At the DFT (PBEsol) level, ZrPdPb$_2$ (space group P4/nmm, tetragonal) shows a density of 11.58 g/cm³, a mean distance to the nearest neighbour of 2.924 Å, a lattice constant a of 4.406 Å, a lattice constant c of 9.040 Å and a mean distance from the Pd site to its 12 nearest neighbours of 2.961 Å.

According to DFT-LDA, Sn$_6$C$_5$Ge (space group P3m1, trigonal) has a density of 6.879 g/cm³, a mean distance to the nearest neighbour of 2.197 Å, a lattice constant a of 3.574 Å, a lattice constant c of 18.43 Å and a mean distance from the Sn site to its first shell of neighbours of 2.175 Å.

At the r2SCAN meta-GGA level, niobium trialuminide (space group Cmmm, orthorhombic) shows a density of 4.449 g/cm³, a mean distance to the nearest neighbour of 2.727 Å, a lattice constant a of 5.453 Å, a lattice constant b of 8.330 Å, a lattice constant c of 2.857 Å and a mean distance from the Nb site to its 12 nearest neighbours of 2.844 Å. In experiments on NbAl3 (DO22, I4/mmm), the density is 4.5 g/cm³ (approximate).

At the DFT (PBEsol) level, rock-salt indium nitride (-1.5% (001) biaxial strain) shows a density of 8.705 g/cm³, a mean distance to the nearest neighbour of 2.286 Å, a shortest distance from N to its first shell of neighbours of 2.286 Å, a longest distance from N to its first shell of neighbours of 2.352 Å and a strain normal to the (001) plane of 1.361 %. In the lab, unstrained InN (P63mc) shows a density of 6.88 g/cm³.

According to DFT (PBE), RhCu (space group R$\bar{3}$m, rhombohedral) has a density of 10.45 g/cm³, a mean distance to the nearest neighbour of 2.639 Å, a lattice constant a of 2.671 Å, a lattice constant c of 12.85 Å and a shortest distance from Rh to another atom of 2.639 Å.

According to DFT (PBEsol), ZrNb$_7$N$_8$ (space group Pmmm, orthorhombic) has a density of 8.325 g/cm³, a mean distance to the nearest neighbour of 2.183 Å, a lattice constant a of 3.112 Å, a lattice constant b of 6.226 Å, a lattice constant c of 8.788 Å and a mean distance from the Zr site to its 6 nearest neighbours of 2.221 Å.

At the DFT (PBEsol) level, ordered Sn$_{0.25}$Ge$_{0.5}$Si$_{0.25}$O$_2$ (space group Immm, orthorhombic) shows a density of 6.006 g/cm³, a mean distance to the nearest neighbour of 1.860 Å, a lattice constant a of 6.247 Å, a lattice constant b of 6.364 Å and a lattice constant c of 11.69 Å.

According to DFT-LDA, WMoN2 (space group Pnnm) (remark: doubtful: the cells may differ in a second way, such as a distortion that only some of them made, so their differences needn't come from the stated change) has a density of 13.10 g/cm³ and a mean distance to the nearest neighbour of 2.155 Å.

According to DFT (PBEsol), MoHfC$_2$ (space group P$\bar{3}$m1, trigonal) has a density of 10.66 g/cm³, a mean distance to the nearest neighbour of 2.245 Å, a lattice constant a of 3.124 Å, a lattice constant c of 5.502 Å and a mean distance from the Hf site to its 6 nearest neighbours of 2.316 Å.

At the DFT (PBEsol) level, Li2TaNbS6 (space group P4/m) shows a density of 4.167 g/cm³, a mean distance to the nearest neighbour of 2.466 Å, a lattice constant a of 6.329 Å, a lattice constant c of 4.776 Å and a mean distance from the S site to its 2 nearest neighbours of 2.407 Å.

According to DFT (PBE), Mn$_2$PtPd (space group P4/mmm, tetragonal) (remark: not the ground state) has a density of 11.22 g/cm³, a mean distance to the nearest neighbour of 2.703 Å, a lattice constant a of 3.129 Å, a lattice constant c of 6.217 Å and a mean distance from the Pt site to its 8 nearest neighbours of 2.701 Å.

According to PBE+D3(BJ), 2H-SnS2 (space group P-3m1) has a density of 4.512 g/cm³, a mean distance to the nearest neighbour of 2.580 Å, a lattice constant a of 3.664 Å, a lattice constant c of 5.788 Å and a shortest distance from Sn to another atom of 2.580 Å. When it is measured, the density is 4.5 g/cm³ (berndtite, synthetic) and a = 3.67 Å (CdI2-type layered, single crystal, HRTEM).

At the DFT (PBEsol) level, NiTa$_2$ (space group Fm$\bar{3}$m, cubic) shows a density of 13.73 g/cm³, a mean distance to the nearest neighbour of 2.547 Å, a lattice constant a of 5.881 Å and a mean distance from the Ta site to its 4 nearest neighbours of 2.547 Å.

According to r2SCAN meta-GGA, Sr$_2$PdAu$_3$Ge$_4$ (space group I2$_1$2$_1$2$_1$, orthorhombic) has a density of 9.185 g/cm³, a mean distance to the nearest neighbour of 2.728 Å, a lattice constant a of 6.372 Å, a lattice constant b of 10.31 Å and a lattice constant c of 12.80 Å.

According to DFT (PBEsol), NbSi$_4$C$_5$ (space group R3m, rhombohedral) has a density of 3.986 g/cm³, a mean distance to the nearest neighbour of 1.910 Å, a lattice constant a of 3.118 Å, a lattice constant c of 39.39 Å and a mean distance from the Nb site to its 4 nearest neighbours of 2.066 Å.

According to r2SCAN meta-GGA, ScNbP$_2$ (space group Pmc2$_1$, orthorhombic) has a density of 5.167 g/cm³, a mean distance to the nearest neighbour of 2.547 Å, a lattice constant a of 4.240 Å, a lattice constant b of 4.857 Å, a lattice constant c of 6.236 Å and a mean distance from the P site to its 2 nearest neighbours of 2.587 Å.